## diamond cubic elemental silicon (001) surface (space group Fd3̄m, No. 227), 4.1 Å thick hydrogen-passivated film
PBEsol results
ionization potential: 5.58 eV

## In₂GaAl₂P₅ (010) surface (space group Cm, No. 8), film thickness 6.0 Å
PBEsol results
ionization potential: 5.41 eV

## ordered Sb₂Se₁.₅Te₁.₅ (space group Pm, No. 6), atomically thin sheet, 1-layer slab
PBE+D3(BJ) results
remark: doubtful
ionization potential: 4.85 eV

## 2H-WS2 (space group P63/mmc), sheet, 1 layer
r²SCAN+rVV10 results
ionization potential: 5.92 eV
experiment: WS2 (R3m): ionisation energy 5.74 eV (film, 1 layer)

## HfNbO₄ (010) surface (space group Pmmn, No. 59), film thickness 7.2 Å
r2SCAN results
ionization potential: 3.20 eV

## SiO2 (space group Pna21), (010) surface, 14.1 Å film
HSE06@PBE results
ionization potential: 9.42 eV
experiment: SiO2 (amorphous): ionisation energy 9.4 eV

## ordered W₀.₅Mo₀.₅Te₂ (space group Cm, No. 8), atomically thin sheet, thickness of 2 layers
PBE+D3(BJ) results
remark: doubtful
ionization potential: 4.70 eV

## GaAlSbBi, (11-20) film, about 9 Å thick (on the ordered crystal's own axes)
PBE results
ionization potential: 4.41 eV